Relaxed structures from a DFT study of Pb on C's site in Si2CN4 (Aea2)

They can include metastable forms and reference structures, such as a clean host or a free molecule. Learned potentials proposed many of the starting structures, and made any amorphous part.

A periodic cell (C23N96PbSi48, charge -1, atomic moments summing to 0.6 μB), relaxed in r2SCAN with forces of up to 0.21 eV/Å left:
168
Lattice="0 -13.9259 0 0 0 -14.5487 10.9346 -6.963 -7.2743" pbc="T T T"
N 10.734 -19.323 -21.335
N 10.241 -16.72 -21.084
Si 7.668 -18.125 -19.388
Si 10.365 -16.665 -19.377
Si 8.767 -9.818 -19.446
N 8.377 -8.19 -19.227
C 8.194 -7.001 -19.173
N 7.969 -5.821 -19.041
C 10.933 -13.925 -18.883
N 10.684 -15.102 -18.826
N 7.519 -10.743 -18.659
N 10.263 -10.189 -18.67
N 8.865 -17.13 -18.649
Si 8.715 -16.755 -16.978
Si 7.68 -11.111 -16.991
Si 4.958 -9.765 -16.987
Si 10.413 -9.79 -17.006
Si 5.986 -4.135 -16.973
N 10.762 -8.156 -16.75
N 8.315 -15.137 -16.69
C 8.178 -13.939 -16.738
N 8.034 -12.742 -16.72
N 5.37 -8.149 -16.736
C 5.484 -6.949 -16.746
N 5.598 -5.752 -16.693
N 7.502 -17.721 -16.223
N 10.229 -17.118 -16.226
N 6.165 -10.746 -16.236
N 8.903 -10.153 -16.234
N 3.444 -10.083 -16.233
N 4.781 -3.153 -16.221
Si 7.649 -18.081 -14.552
Si 10.387 -16.748 -14.556
Si 6.004 -11.098 -14.559
Si 8.743 -9.791 -14.56
Si 3.283 -9.724 -14.555
Si 2.243 -4.15 -14.556
Si 4.925 -16.728 -14.54
Si 0.448 -10.92 -14.51
N 2.943 -5.689 -14.469
C 2.946 -6.891 -14.401
N 5.342 -15.114 -14.274
N 10.752 -15.118 -14.292
C 5.484 -13.918 -14.313
C 10.933 -13.925 -14.323
N 5.636 -12.723 -14.295
N 8.369 -8.165 -14.297
N 2.991 -8.089 -14.285
C 8.191 -6.973 -14.321
N 8.015 -5.782 -14.281
N 0.203 -1.563 -14.066
N 6.136 -17.716 -13.801
N 8.874 -17.12 -13.806
N 7.523 -10.755 -13.807
N 2.027 -10.609 -13.813
N 4.79 -10.132 -13.809
N 10.255 -10.145 -13.802
N 0.69 -4.165 -13.81
N 3.399 -3.106 -13.791
Si 2.164 -11.069 -12.173
Si 8.708 -16.763 -12.133
Si 7.668 -11.119 -12.131
Si 4.929 -9.792 -12.129
Si 10.403 -9.79 -12.123
Si 0.567 -4.221 -12.104
Si 5.979 -4.155 -12.128
Si 3.263 -2.761 -12.114
N 2.554 -12.697 -11.955
N 8.296 -15.144 -11.891
C 2.738 -13.885 -11.9
C 8.168 -13.946 -11.904
N 8.034 -12.747 -11.862
N 10.755 -8.155 -11.86
C 5.452 -6.974 -11.889
N 5.587 -5.777 -11.873
N 2.965 -15.065 -11.767
N 5.323 -8.172 -11.844
N 0.247 -5.784 -11.554
N 7.503 -17.745 -11.38
N 10.226 -17.104 -11.386
N 6.15 -10.762 -11.386
N 0.67 -10.697 -11.395
N 8.892 -10.166 -11.375
N 3.413 -10.145 -11.385
N 2.066 -3.756 -11.374
N 4.784 -3.171 -11.377
Si 7.652 -18.119 -9.704
Si 4.945 -16.754 -9.7
Si 10.359 -16.725 -9.71
Si 0.519 -11.097 -9.732
Si 5.974 -11.124 -9.713
Si 8.738 -9.866 -9.682
Si 3.253 -9.776 -9.716
Si 2.217 -4.132 -9.703
N 10.531 -15.06 -9.488
C 5.449 -13.939 -9.471
C 10.933 -13.924 -9.507
N 0.171 -12.732 -9.478
N 5.565 -12.739 -9.461
C 8.118 -7.045 -9.502
C 2.754 -6.948 -9.464
N 7.917 -5.857 -9.508
C -0.001 0.001 -9.515
N 5.334 -15.137 -9.419
N 8.354 -8.227 -9.419
N 2.899 -8.145 -9.447
N 2.619 -5.751 -9.417
N 7.487 -10.803 -8.959
N 2.029 -10.733 -8.96
N 4.768 -10.142 -8.961
N 0.702 -3.769 -8.952
N 6.149 -17.735 -8.945
N 8.884 -17.19 -8.945
N 10.225 -10.288 -8.948
N 3.43 -3.166 -8.949
Pb 10.931 -6.96 -8.089
Si 8.688 -16.736 -7.282
Si 7.651 -11.161 -7.281
Si 2.188 -11.096 -7.286
Si 4.928 -9.79 -7.285
Si 6.008 -4.159 -7.264
Si 0.546 -4.14 -7.282
Si 3.282 -2.807 -7.278
N 7.989 -15.196 -7.192
Si 10.483 -9.966 -7.237
C 7.988 -13.994 -7.127
N 2.917 -15.105 -7.006
C 2.741 -13.914 -7.046
N 7.946 -12.796 -7.012
N 2.564 -12.722 -7.024
N 5.297 -8.165 -7.021
C 5.449 -6.97 -7.039
N 0.181 -5.77 -7.018
N 5.592 -5.775 -7
N 7.534 -17.78 -6.516
N 6.142 -10.755 -6.535
N 0.677 -10.743 -6.526
N 8.905 -10.274 -6.538
N 3.409 -10.133 -6.533
N 2.057 -3.768 -6.531
N 4.795 -3.173 -6.527
Si 4.954 -16.733 -4.854
Si 6.003 -11.095 -4.855
Si 3.265 -9.768 -4.856
Si 2.224 -4.124 -4.857
Si 0.528 -11.096 -4.847
N 5.347 -15.111 -4.599
C 5.481 -13.914 -4.616
N 0.178 -12.732 -4.583
N 5.61 -12.716 -4.57
N 2.901 -8.139 -4.589
C 2.765 -6.941 -4.63
N 2.636 -5.743 -4.615
C -0.001 0.001 -4.617
N 6.148 -17.717 -4.102
N 2.039 -10.719 -4.1
N 4.782 -10.126 -4.112
N 0.704 -3.783 -4.112
N 3.429 -3.142 -4.106
Si 2.193 -11.02 -2.407
Si 0.573 -4.161 -2.436
Si 3.279 -2.767 -2.43
N 3.017 -15.028 -2.234
C 2.813 -13.841 -2.227
N 0.402 -5.826 -2.211
N 2.576 -12.658 -2.143
N 0.707 -10.598 -1.672
N 2.047 -3.695 -1.671

A periodic cell (C11N48PbSi24, charge -1, atomic moments summing to 0.7 μB), relaxed in r2SCAN with forces of up to 0.12 eV/Å left:
84
Lattice="10.9346 0 0 5.4673 -6.963 -7.2743 5.4673 6.963 -7.2743" pbc="T T T"
C 16.453 -0.03 -14.333
Pb 20.803 0.189 -14.329
N 13.519 1.274 -11.965
C 13.709 0.088 -11.92
N 19.273 -1.26 -11.829
N 13.952 -1.089 -11.788
C 19.082 -0.069 -11.801
N 18.92 1.127 -11.748
Si 13.149 -4.16 -9.745
Si 7.68 -4.118 -9.668
Si 10.447 -2.84 -9.742
Si 15.86 -2.816 -9.696
Si 11.436 2.836 -9.739
Si 16.934 2.801 -9.686
Si 14.181 4.075 -9.708
Si 8.718 4.164 -9.7
N 10.88 -1.214 -9.56
C 10.961 -0.01 -9.598
N 11.043 1.194 -9.588
N 16.088 -1.172 -9.402
C 16.398 -0.01 -9.438
N 16.716 1.15 -9.41
N 11.648 -3.814 -8.957
N 8.934 -3.14 -8.972
N 12.941 3.135 -8.951
N 17.116 -3.697 -8.939
N 14.369 -3.257 -8.943
N 7.493 3.233 -8.942
N 15.66 3.673 -8.949
N 10.223 3.771 -8.942
Si 11.494 -4.175 -7.279
Si 14.158 -2.826 -7.288
Si 8.842 -2.71 -7.308
Si 13.1 2.764 -7.278
Si 7.69 2.866 -7.272
Si 10.402 4.135 -7.271
Si 6.038 -3.947 -7.218
Si 15.902 4.043 -7.249
N 13.488 -1.278 -7.141
N 8.694 -1.048 -7.132
C 13.491 -0.071 -7.11
C 8.492 0.136 -7.123
N 8.35 1.328 -7.064
N 11.07 -5.791 -7.024
N 13.465 1.131 -7.026
N 10.92 5.73 -7.035
N 5.618 5.501 -6.871
N 6.134 2.912 -6.554
N 5.872 -5.439 -6.548
N 13.027 -3.898 -6.518
N 7.551 -3.468 -6.518
N 10.313 -3.176 -6.529
N 15.7 -2.924 -6.549
N 11.582 3.115 -6.518
N 14.329 3.692 -6.527
N 8.86 3.913 -6.53
Si 7.632 -4.065 -4.916
Si 6.038 2.781 -4.859
Si 14.204 4.072 -4.864
Si 13.132 -4.206 -4.825
Si 10.415 -2.845 -4.841
Si 4.886 -2.747 -4.845
Si 11.45 2.797 -4.829
Si 8.74 4.245 -4.849
N 10.807 -1.221 -4.552
C 10.934 -0.022 -4.571
N 5.086 -1.118 -4.459
C 5.451 0.028 -4.468
N 11.06 1.178 -4.523
N 5.812 1.173 -4.39
N 11.615 -3.83 -4.096
N 6.16 -3.647 -4.099
N 3.401 -3.219 -4.095
N 8.899 -3.189 -4.11
N 12.976 3.135 -4.089
N 7.52 3.271 -4.116
N 4.779 3.705 -4.12
N 10.25 3.803 -4.103
N 8.046 1.151 -2.355
C 8.151 -0.052 -2.344
N 2.934 -1.159 -2.201
N 8.289 -1.246 -2.236
C 2.746 0.03 -2.165
N 2.581 1.223 -2.091

A periodic cell (C23N96PbSi48, charge -1, atomic moments summing to 0.7 μB), relaxed in r2SCAN with forces of up to 0.10 eV/Å left:
168
Lattice="0 -13.9259 0 0 0 -14.5487 10.9346 -6.963 -7.2743" pbc="T T T"
N 10.219 -16.856 -21.096
Si 7.646 -18.143 -19.374
Si 10.343 -16.664 -19.393
Si 8.757 -9.853 -19.437
N 8.358 -8.222 -19.145
C 8.127 -7.04 -19.089
N 10.517 -15.03 -18.993
C 10.916 -13.892 -19.002
N 7.913 -5.853 -19.006
N 7.523 -10.794 -18.664
N 10.255 -10.209 -18.668
N 8.868 -17.177 -18.642
Si 8.706 -16.787 -16.974
Si 7.697 -11.135 -16.987
Si 4.988 -9.775 -17.015
Si 10.417 -9.778 -17.014
Si 5.96 -4.146 -16.958
N 5.461 -8.163 -16.822
N 10.751 -8.131 -16.786
C 5.496 -6.959 -16.769
N 8.287 -15.165 -16.716
C 8.187 -13.964 -16.744
N 8.082 -12.761 -16.709
N 5.541 -5.757 -16.658
N 3.473 -10.068 -16.251
N 7.492 -17.753 -16.221
N 10.228 -17.124 -16.226
N 6.18 -10.763 -16.245
N 8.912 -10.153 -16.246
N 4.771 -3.132 -16.229
Si 10.386 -16.753 -14.556
Si 4.934 -16.685 -14.556
Si 6.021 -11.084 -14.562
Si 8.761 -9.794 -14.571
Si 3.376 -9.62 -14.588
Si 2.245 -4.056 -14.551
Si 7.635 -18.088 -14.543
Si 0.582 -10.883 -14.489
N 3.246 -7.959 -14.439
C 3.054 -6.774 -14.417
N 5.434 -15.092 -14.312
N 10.739 -15.115 -14.303
C 5.511 -13.89 -14.321
N 5.61 -12.691 -14.268
N 8.385 -8.168 -14.305
C 8.184 -6.979 -14.309
N 7.985 -5.791 -14.251
N 2.93 -5.581 -14.349
N 0.173 -1.471 -14.178
N 0.471 -12.397 -13.86
N 6.12 -17.701 -13.809
N 8.873 -17.13 -13.811
N 7.548 -10.764 -13.823
N 2.086 -10.369 -13.789
N 4.846 -10.083 -13.81
N 10.272 -10.146 -13.816
N 0.693 -4.043 -13.822
N 3.399 -2.994 -13.803
Si 2.193 -10.964 -12.186
Si 8.72 -16.769 -12.136
Si 7.671 -11.129 -12.147
Si 10.414 -9.802 -12.134
Si 4.965 -9.742 -12.126
Si 0.592 -4.177 -12.122
Si 5.958 -4.111 -12.133
Si 3.271 -2.661 -12.12
N 2.66 -12.575 -11.954
N 8.342 -15.145 -11.891
C 8.174 -13.953 -11.91
C 2.798 -13.771 -11.91
N 8.001 -12.761 -11.871
N 10.751 -8.164 -11.863
C 5.47 -6.928 -11.884
N 5.548 -5.725 -11.861
N 2.993 -14.959 -11.775
N 5.401 -8.131 -11.842
N 0.372 -5.791 -11.65
N 7.49 -17.717 -11.395
N 10.234 -17.121 -11.379
N 6.163 -10.745 -11.393
N 0.707 -10.578 -11.378
N 8.906 -10.197 -11.4
N 3.443 -10.049 -11.377
N 2.07 -3.663 -11.383
N 4.785 -3.104 -11.379
Si 7.646 -18.13 -9.734
Si 4.966 -16.724 -9.695
Si 10.362 -16.735 -9.7
Si 0.544 -11.059 -9.744
Si 5.974 -11.11 -9.722
Si 8.737 -9.881 -9.715
Si 3.273 -9.725 -9.705
Si 2.236 -4.077 -9.725
C 0.017 -13.904 -9.569
N 0.214 -12.714 -9.573
C 8.117 -7.059 -9.61
N 7.93 -5.866 -9.601
N 10.513 -15.067 -9.46
C 5.466 -13.922 -9.467
C 10.923 -13.931 -9.492
N 5.528 -12.719 -9.477
N 8.324 -8.243 -9.527
C 2.78 -6.898 -9.469
N 2.654 -5.699 -9.475
N 5.4 -15.124 -9.386
N 2.915 -8.096 -9.396
N 6.151 -17.75 -8.955
N 7.494 -10.814 -8.968
N 2.044 -10.696 -8.962
N 10.213 -10.292 -8.96
N 4.783 -10.118 -8.958
N 0.718 -3.746 -8.966
N 3.443 -3.119 -8.951
N 8.882 -17.225 -8.947
Si 8.678 -16.768 -7.29
Si 7.659 -11.177 -7.292
Si 2.192 -11.086 -7.295
Si 10.457 -9.893 -7.263
Si 4.941 -9.806 -7.277
Si 5.998 -4.182 -7.277
Si 0.561 -4.134 -7.3
Si 3.294 -2.797 -7.273
N 8.024 -15.215 -7.158
C 8.025 -14.011 -7.119
N 2.549 -12.721 -7.057
C 0.004 -6.963 -7.074
Pb 9.923 -6.766 -7.073
N 0.203 -5.773 -7.063
N 2.943 -15.098 -6.969
C 2.747 -13.909 -7.044
N 7.995 -12.809 -7.027
N 5.346 -8.194 -6.973
C 5.462 -6.996 -7.027
N 5.576 -5.796 -7.016
N 7.529 -17.82 -6.514
N 6.142 -10.8 -6.544
N 0.683 -10.738 -6.525
N 8.887 -10.249 -6.545
N 3.417 -10.141 -6.533
N 2.068 -3.768 -6.542
N 4.803 -3.187 -6.528
Si 4.949 -16.756 -4.853
Si 6.006 -11.137 -4.864
Si 3.275 -9.778 -4.856
Si 2.225 -4.13 -4.865
Si 0.54 -11.105 -4.845
N 5.365 -15.144 -4.596
C 5.484 -13.946 -4.612
N 0.199 -12.745 -4.589
N 5.602 -12.747 -4.566
N 2.93 -8.144 -4.583
C 2.779 -6.948 -4.634
N 2.637 -5.752 -4.63
C 0.01 -0.011 -4.617
N 6.134 -17.743 -4.091
N 2.049 -10.723 -4.097
N 4.797 -10.152 -4.131
N 0.707 -3.796 -4.118
N 3.424 -3.147 -4.113
Si 2.208 -11.027 -2.399
Si 0.57 -4.164 -2.435
Si 3.264 -2.745 -2.441
N 2.974 -15.025 -2.24
C 2.75 -13.842 -2.189
N 0.394 -5.833 -2.205
N 2.55 -12.655 -2.111
N 0.719 -10.592 -1.66
N 2.046 -3.689 -1.679

A periodic cell (C11N48PbSi24, charge +1, atomic moments summing to 0.7 μB), relaxed in r2SCAN with forces of up to 0.26 eV/Å left:
84
Lattice="10.9346 0 0 5.4673 -6.963 -7.2743 5.4673 6.963 -7.2743" pbc="T T T"
C 16.425 -0.022 -14.319
Pb 10.876 0.159 -12.613
N 13.265 1.095 -11.972
C 13.742 -0.031 -11.919
C 19.003 -0.021 -11.866
N 18.928 1.184 -11.862
N 14.059 -1.181 -11.846
N 19.205 -1.213 -11.835
Si 7.68 -4.176 -9.702
Si 13.16 -4.137 -9.708
Si 10.412 -2.828 -9.694
Si 15.883 -2.832 -9.723
Si 11.456 2.824 -9.698
Si 16.925 2.798 -9.711
Si 8.707 4.125 -9.692
Si 14.19 4.14 -9.719
N 16.278 -1.206 -9.508
C 16.384 -0.008 -9.511
N 16.482 1.193 -9.465
N 10.779 -1.202 -9.382
C 10.941 -0.007 -9.405
N 11.103 1.189 -9.426
N 11.636 -3.801 -8.964
N 17.115 -3.755 -8.972
N 8.901 -3.204 -8.967
N 14.364 -3.154 -8.96
N 7.51 3.118 -8.957
N 12.969 3.19 -8.96
N 10.233 3.78 -8.958
N 15.706 3.774 -8.963
Si 11.475 -4.164 -7.289
Si 5.951 -4.095 -7.305
Si 8.721 -2.854 -7.294
Si 14.184 -2.78 -7.289
Si 7.679 2.769 -7.281
Si 13.149 2.837 -7.289
Si 10.405 4.129 -7.282
Si 15.88 4.083 -7.29
N 16.038 -5.549 -7.056
C 13.667 0.032 -7.057
N 11.133 -5.792 -7.005
N 8.34 -1.234 -7.012
N 13.736 -1.17 -7.043
C 8.209 -0.037 -7.035
N 8.073 1.16 -6.994
N 13.602 1.236 -7.013
N 5.747 5.612 -6.986
N 10.784 5.749 -7.012
N 7.493 -3.82 -6.547
N 12.99 -3.783 -6.54
N 10.235 -3.216 -6.546
N 15.724 -3.046 -6.526
N 6.14 3.088 -6.527
N 11.631 3.157 -6.54
N 8.881 3.77 -6.54
N 14.356 3.843 -6.533
Si 7.635 -4.159 -4.875
Si 13.12 -4.128 -4.866
Si 10.382 -2.856 -4.873
Si 11.493 2.756 -4.87
Si 8.786 4.102 -4.864
Si 4.918 -2.775 -4.829
Si 6.003 2.819 -4.826
Si 14.186 4.129 -4.84
N 10.655 -1.225 -4.58
C 10.917 -0.05 -4.63
N 11.172 1.125 -4.625
N 5.302 -1.173 -4.475
C 5.46 0.021 -4.512
N 5.618 1.216 -4.479
N 6.117 -3.814 -4.12
N 11.613 -3.79 -4.107
N 8.886 -3.277 -4.105
N 3.409 -3.192 -4.099
N 13.005 3.121 -4.115
N 7.513 3.237 -4.105
N 10.273 3.706 -4.109
N 4.798 3.846 -4.12
C 8.237 0.007 -2.253
N 8.37 -1.193 -2.226
C 2.684 -0.033 -2.163
N 8.092 1.202 -2.238
N 2.818 -1.231 -2.144
N 2.548 1.164 -2.117

A periodic cell (C23N96PbSi48, charge +1, atomic moments summing to 0.7 μB), relaxed in r2SCAN:
168
Lattice="0 -13.9259 0 0 0 -14.5487 10.9346 -6.963 -7.2743" pbc="T T T"
N 10.628 -19.446 -21.608
N 10.251 -16.944 -21.071
Pb 10.88 -20.669 -19.853
Si 7.651 -18.043 -19.397
Si 10.389 -16.688 -19.378
Si 8.707 -9.796 -19.391
C 10.931 -13.892 -19.059
N 8.258 -8.169 -19.147
C 8.065 -6.976 -19.149
N 8.011 -5.77 -19.124
N 10.773 -15.086 -19.015
N 7.515 -10.776 -18.652
N 10.248 -10.082 -18.654
N 8.887 -17.11 -18.642
Si 8.718 -16.75 -16.962
Si 7.667 -11.125 -16.97
Si 4.944 -9.781 -16.98
Si 10.398 -9.778 -16.953
Si 5.986 -4.146 -16.97
C 10.93 -20.881 -16.676
N 8.337 -15.132 -16.7
C 8.193 -13.936 -16.727
N 8.05 -12.74 -16.695
N 5.327 -8.162 -16.698
N 10.765 -8.149 -16.651
C 5.467 -6.965 -16.734
N 5.613 -5.769 -16.712
N 7.507 -17.728 -16.226
N 10.241 -17.097 -16.227
N 6.154 -10.76 -16.231
N 3.432 -10.141 -16.238
N 8.883 -10.144 -16.229
N 4.776 -3.171 -16.22
Si 6.002 -11.121 -14.555
Si 0.491 -11 -14.585
Si 3.276 -9.783 -14.568
Si 2.228 -4.162 -14.553
Si 7.67 -18.081 -14.55
Si 4.947 -16.751 -14.545
Si 10.399 -16.739 -14.546
Si 8.728 -9.788 -14.547
N 5.328 -15.133 -14.266
N 10.776 -15.117 -14.287
C 5.481 -13.939 -14.305
N 5.628 -12.743 -14.276
N 2.911 -8.161 -14.283
N 8.348 -8.166 -14.284
C 2.77 -6.967 -14.314
C 8.201 -6.971 -14.313
N 2.632 -5.769 -14.278
N 8.057 -5.775 -14.287
N 0.205 -1.355 -14.223
N 6.152 -17.735 -13.798
N 8.883 -17.103 -13.809
N 7.514 -10.76 -13.804
N 2.031 -10.728 -13.825
N 4.779 -10.16 -13.808
N 10.246 -10.14 -13.806
N 0.69 -3.865 -13.789
N 3.419 -3.166 -13.794
Si 2.186 -11.079 -12.157
Si 8.73 -16.744 -12.133
Si 7.678 -11.113 -12.127
Si 4.941 -9.807 -12.135
Si 10.402 -9.769 -12.132
Si 6.023 -4.179 -12.122
Si 0.536 -4.129 -12.092
Si 3.316 -2.837 -12.118
N 2.387 -12.781 -11.976
C 10.93 -20.879 -11.889
N 8.344 -15.124 -11.862
C 2.817 -13.923 -11.913
C 8.204 -13.927 -11.888
N 8.062 -12.731 -11.851
N 10.772 -8.148 -11.862
C 5.471 -6.993 -11.886
N 5.66 -5.804 -11.862
N 3.086 -15.086 -11.831
N 5.277 -8.183 -11.85
N 0.155 -5.734 -11.755
N 7.529 -17.725 -11.376
N 10.251 -17.088 -11.393
N 0.664 -10.756 -11.39
N 6.157 -10.767 -11.381
N 3.428 -10.198 -11.379
N 8.885 -10.126 -11.38
N 2.043 -3.716 -11.365
N 4.801 -3.225 -11.362
Si 7.686 -18.07 -9.696
Si 4.957 -16.757 -9.692
Si 10.394 -16.711 -9.726
Si 0.529 -11.086 -9.69
Si 6 -11.112 -9.704
Si 3.27 -9.783 -9.709
Si 8.729 -9.764 -9.707
Si 2.213 -4.129 -9.694
N 5.329 -15.128 -9.453
N 10.738 -15.085 -9.457
C 5.48 -13.933 -9.469
C 10.914 -13.896 -9.472
N 2.89 -8.153 -9.505
C 2.739 -6.957 -9.521
N 2.585 -5.761 -9.492
N 0.16 -12.723 -9.439
N 5.623 -12.735 -9.431
N 8.394 -8.148 -9.381
C 8.227 -6.954 -9.435
N 8.054 -5.764 -9.426
N 8.891 -17.082 -8.954
N 2.045 -10.737 -8.958
N 7.513 -10.734 -8.958
N 4.781 -10.139 -8.959
N 10.247 -10.148 -8.957
N 0.692 -3.78 -8.953
N 6.17 -17.717 -8.941
N 3.434 -3.171 -8.949
Si 8.712 -16.699 -7.285
Si 2.204 -11.098 -7.277
Si 7.654 -11.088 -7.285
Si 10.405 -9.878 -7.284
Si 4.929 -9.767 -7.284
Si 0.535 -4.142 -7.272
Si 6.006 -4.139 -7.267
Si 3.271 -2.811 -7.272
N 2.896 -15.112 -7.016
N 8.268 -15.092 -7.032
C 2.741 -13.917 -7.049
C 8.167 -13.893 -7.045
N 2.584 -12.722 -7.031
N 8.064 -12.693 -6.992
N 5.301 -8.144 -7.026
C 0.004 -6.96 -7.044
C 5.47 -6.951 -7.036
N 0.167 -5.767 -7.019
N 5.645 -5.76 -6.979
N 7.526 -17.698 -6.52
N 0.686 -10.748 -6.536
N 6.152 -10.728 -6.529
N 3.418 -10.125 -6.533
N 8.886 -10.118 -6.526
N 2.051 -3.778 -6.529
N 4.785 -3.17 -6.522
Si 0.533 -11.102 -4.857
Si 5.989 -11.108 -4.858
Si 3.266 -9.77 -4.854
Si 2.203 -4.137 -4.852
Si 4.927 -16.735 -4.846
N 5.306 -15.116 -4.575
C 5.456 -13.922 -4.618
N 0.154 -12.722 -4.584
N 5.608 -12.726 -4.6
N 2.888 -8.149 -4.578
C 2.733 -6.954 -4.611
N 2.577 -5.759 -4.581
N 6.145 -17.705 -4.096
N 2.055 -10.752 -4.116
N 4.788 -10.126 -4.11
N 0.688 -3.771 -4.106
N 3.415 -3.166 -4.098
Si 2.201 -11.09 -2.437
Si 0.546 -4.137 -2.438
Si 3.262 -2.799 -2.423
C 2.704 -13.911 -2.169
N 2.875 -15.105 -2.149
N 2.53 -12.719 -2.123
N 0.15 -5.742 -2.143
N 0.706 -10.663 -1.7
N 2.05 -3.776 -1.669

A periodic cell (C11N48PbSi24, charge -1, atomic moments summing to 0.7 μB), relaxed in r2SCAN:
84
Lattice="10.9346 0 0 5.4673 -6.963 -7.2743 5.4673 6.963 -7.2743" pbc="T T T"
C 16.427 -0.066 -14.327
N 19.264 -1.259 -11.829
N 13.972 -1.151 -11.818
C 19.09 -0.066 -11.839
C 13.699 0.031 -11.769
N 18.976 1.138 -11.829
N 13.478 1.206 -11.626
Si 10.441 -2.844 -9.769
Si 14.12 4.013 -9.777
Si 13.123 -4.21 -9.74
Si 7.688 -4.114 -9.668
Si 15.834 -2.863 -9.706
N 10.982 -1.241 -9.697
Si 11.39 2.804 -9.741
Si 16.884 2.77 -9.697
Si 8.668 4.155 -9.693
C 10.97 -0.035 -9.622
N 10.96 1.168 -9.514
N 16.105 -1.222 -9.416
C 16.374 -0.048 -9.445
N 16.66 1.12 -9.407
N 11.613 -3.847 -8.972
N 14.338 -3.276 -8.954
N 8.916 -3.09 -8.988
N 12.892 3.113 -8.955
N 15.614 3.668 -8.97
N 17.101 -3.737 -8.926
N 7.448 3.202 -8.947
N 10.176 3.753 -8.945
N 9.124 -0.876 -7.366
Si 11.456 -4.204 -7.293
Si 14.127 -2.841 -7.302
Si 8.897 -2.562 -7.332
Si 13.068 2.759 -7.29
Si 7.632 2.851 -7.274
Si 10.37 4.1 -7.273
Si 15.828 4.081 -7.292
Si 6.16 -3.734 -7.196
C 8.587 0.188 -7.179
N 13.517 -1.268 -7.15
C 13.506 -0.063 -7.105
N 11.062 -5.828 -7.027
N 13.481 1.14 -7.006
N 5.551 5.582 -6.962
N 10.88 5.694 -7.02
Pb 15.721 -6.445 -6.863
N 8.093 1.261 -6.947
N 6.086 3.033 -6.556
N 12.988 -3.899 -6.535
N 10.281 -3.219 -6.539
N 7.535 -3.023 -6.465
N 15.651 -2.995 -6.539
N 11.549 3.076 -6.519
N 14.28 3.738 -6.55
N 8.834 3.852 -6.53
N 6.479 -5.19 -6.391
Si 7.454 -4.245 -5.071
Si 6.001 2.776 -4.873
Si 14.165 4.068 -4.872
Si 13.086 -4.198 -4.841
Si 10.315 -2.928 -4.84
Si 4.834 -2.767 -4.828
Si 11.433 2.725 -4.833
Si 8.725 4.184 -4.844
C 10.899 -0.1 -4.574
N 10.714 -1.29 -4.542
N 5.034 -1.131 -4.475
C 5.409 0.01 -4.52
N 11.086 1.096 -4.539
N 5.779 1.154 -4.484
N 8.805 -3.31 -4.154
N 11.564 -3.884 -4.109
N 6.075 -3.693 -4.096
N 3.327 -3.194 -4.095
N 12.95 3.123 -4.092
N 7.49 3.219 -4.116
N 4.741 3.687 -4.139
N 10.225 3.714 -4.098
C 8.145 -0.094 -2.296
N 8.036 1.114 -2.265
N 8.281 -1.29 -2.243
N 2.875 -1.168 -2.16
C 2.746 0.031 -2.16
N 2.634 1.233 -2.113

A periodic cell (C11N48PbSi24, charge +2, net moment 2 μB), relaxed in HSE06 with forces of up to 0.11 eV/Å left:
84
Lattice="10.9346 0 0 5.4673 -6.963 -7.2743 5.4673 6.963 -7.2743" pbc="T T T"
C 16.363 0.071 -14.312
N 19.451 -1.137 -12.055
C 19.178 0.026 -11.969
N 13.833 -1.141 -11.777
N 18.918 1.191 -11.847
C 13.707 0.059 -11.702
N 13.529 1.241 -11.735
Si 7.679 -4.07 -9.751
Si 13.116 -4.147 -9.671
Si 10.387 -2.791 -9.699
Si 15.862 -2.827 -9.688
Si 11.386 2.833 -9.705
Si 16.918 2.783 -9.726
Si 8.69 4.168 -9.744
Si 14.132 4.169 -9.697
N 10.761 -1.158 -9.521
C 10.858 0.036 -9.491
N 16.259 -1.211 -9.421
C 16.439 -0.026 -9.438
N 10.952 1.231 -9.418
N 16.622 1.159 -9.398
N 17.097 -3.814 -8.96
N 7.479 3.225 -8.951
N 12.904 3.191 -8.97
N 15.647 3.704 -8.992
N 10.19 3.852 -8.959
N 11.606 -3.745 -8.939
N 14.356 -3.203 -8.94
N 8.873 -3.146 -8.934
Si 6.012 -4.094 -7.276
Si 11.432 -4.084 -7.265
Si 8.718 -2.778 -7.262
Si 14.18 -2.821 -7.274
Si 7.726 2.825 -7.306
Si 13.015 2.769 -7.308
Si 15.715 3.969 -7.344
Si 10.38 4.219 -7.286
N 5.674 -5.844 -7.098
C 13.596 -0.027 -7.061
N 13.32 1.139 -7.066
N 11.007 -5.704 -7.003
N 8.287 -1.154 -7.015
N 13.875 -1.19 -7.005
C 8.179 0.034 -7.02
N 8.06 1.234 -6.969
N 10.722 5.843 -7.018
Pb 7.451 6.373 -7.044
N 7.52 -3.791 -6.504
N 12.956 -3.777 -6.529
N 15.693 -3.21 -6.524
N 10.231 -3.099 -6.513
N 11.538 3.204 -6.538
N 6.2 3.275 -6.483
N 14.273 3.689 -6.549
N 8.823 3.924 -6.525
N 5.958 4.832 -6.534
Si 13.096 -4.151 -4.861
Si 4.904 -2.817 -4.855
Si 11.436 2.856 -4.857
Si 14.199 4.166 -4.887
Si 7.652 -4.092 -4.809
Si 10.386 -2.755 -4.831
N 5.643 1.172 -4.781
Si 5.981 2.805 -4.779
Si 8.713 4.168 -4.793
C 5.462 -0.012 -4.701
N 5.28 -1.19 -4.594
C 10.95 0.042 -4.583
N 11.125 1.228 -4.563
N 10.789 -1.146 -4.539
N 6.113 -3.786 -4.107
N 11.583 -3.778 -4.109
N 3.387 -3.176 -4.123
N 8.845 -3.088 -4.103
N 7.492 3.2 -4.074
N 12.929 3.304 -4.119
N 4.726 3.72 -4.075
N 10.218 3.797 -4.089
C 2.757 0.053 -2.433
N 2.684 1.239 -2.42
N 2.767 -1.151 -2.229
N 7.956 1.169 -2.19
C 8.19 -0.002 -2.124
N 8.429 -1.176 -2.002
